Q: What does PET-MAD-S 1.6 (machine-learned potential) give for trigonal ordered Sn$_{0.25}$Si$_{0.75}$ (space group P3m1, no. 156) (remark: without LO-TO splitting)?
A: The highest zone-center phonon frequency is 484 cm-1.

Q: What does PBE give for oldhamite (CaS) ([001] axis strained uniaxially by -1%)?
A: The volume is 23.2 Å³/atom.
In the lab, unstrained CaS (Fm-3m) shows a volume of 23.03 Å³/atom (diffraction).